At the PBEsol level, the (100) surface of MgPd8 (I4/mmm) (12.4 Å film) shows a calculated band gap of 0.00 eV.
According to r²SCAN, Sr2Na4Se3S (Cm) has a calculated band gap of 3.15 eV.
At the PBEsol+D3(BJ) level, Mg5Sb (100) (#65) (4.4 Å thick film) shows a calculated band gap of 0.00 eV.
At the HSE12 level, the (001) surface of rutile MgF2 (P42/mnm) (13.8 Å film) shows a calculated band gap of 8.67 eV. As measured, bulk MgF2 (P42/mnm) has a band gap of 12.4 eV (reflectance).
At the HSE06 level, the (100) surface of Au2AgIn2 (Pmmn) (9.2 Å film) shows a calculated band gap of 0.00 eV.
According to HSE06, the (100) surface of ZrFe4Si2 (P42/mnm) (3.4 Å film) has a calculated band gap of 0.00 eV.
At the HSE06 level, the (10-10) surface of CsNiI3 (P63/mmc) (13.7 Å film) (remark: not the ground state) shows a calculated band gap of 2.53 eV. In the lab, bulk CsNiI3 (P63/mmc) shows an optical gap of 1.47 eV (powder, diffuse reflectance).
According to r²SCAN, lead diselenide (100) (#140) (12.8 Å thick film) has a calculated band gap of 0.28 eV.